DFT-PBEsol gives hexagonal MoN₄Nb₂Zr in No. 187 a calculated band gap of 0.00 eV.

SCAN gives rhombohedral ordered AlP₀.₇₅As₀.₂₅ in No. 160 a calculated minimum direct energy gap of 2.590 eV.

GW (G0W0@PBE) predicts that tetragonal BGaP₂ in No. 115 (biaxial ε∥ = -1%, (001) plane) has a calculated minimum direct energy gap of 1.436 eV.

DFT-PBEsol gives villiaumite (sodium fluoride) a Voigt–Reuss–Hill shear modulus of 31.49 GPa, a VRH Young's modulus of 77.74 GPa, a c11 of 102.8 GPa, a c12 of 21.78 GPa and a c44 of 26.59 GPa. As measured, it has a shear modulus of 30.7 GPa, a Young's modulus of 79.01 GPa (single crystal), a C11 of 97 GPa, a C12 of 24.3 GPa (295 K) and a C44 of 28.99 GPa (NaCl structure, single crystal, 4.2 K, adiabatic).

DFT-PBE gives body-centered cubic vanadium an incompressibility of 185 GPa. Experiment gives it a bulk modulus of 162 GPa.

DFT-r2SCAN gives β-cadmium indium selenide in No. 82 a calculated band gap of 1.39 eV. Measurements on it find a band gap of 1.3 eV (β, indirect, absorption edge).

DFT-PBEsol gives rock-salt scandium nitride in No. 225 (+2.25% biaxial strain parallel to (001), zero out-of-plane strain) a density of states within about 0.2 eV of the Fermi energy of 0.025 states/eV per atom, a strain energy of 17.27 meV atom⁻¹ and a ⟨σ∥⟩ (tension positive) of 10.37 GPa.

PET-MAD-S 1.6 (machine-learned potential) gives GeC in R-3m (+2% uniaxial strain along [1-100]) an orientation-averaged phonon thermal conductivity at 300 K of 93.65 W/m-K, a 300 K lattice thermal conductivity (LTC) transverse to the c axis of 108.0 W/m-K, a c-axis κ_lat at 300 K of 64.86 W/m-K and a directionally averaged lattice thermal conductivity at 300 K without isotope scattering of 155.1 W/m-K.

DFT-PBEsol predicts that MgCdS2 in P-4m2 (+3% biaxial strain in the (001) plane, other dimensions held) has a strain energy of 15.09 meV atom⁻¹ and a ⟨σ∥⟩ (tension positive) of 3.396 GPa.

WC gives B1 barium telluride (biaxial ε∥ = +2%, (001) plane) a mh* (harmonic average over directions) of 0.356 m0.

DFT-PBEsol predicts that orthorhombic As₃BGaIn in No. 44 has a Voigt–Reuss–Hill shear modulus of 40.06 GPa, a VRH Young's modulus of 102.4 GPa, a νH of 0.278, an empirically estimated Vickers hardness of 6.050 GPa, a polycrystalline longitudinal sound velocity of 4.853 km s⁻¹ and a vt (polycrystal) of 2.691 km s⁻¹.

PET-OMAD-S (machine-learned potential) predicts that cubic Cu₂ScY in No. 225 has an incompressibility of 81 GPa.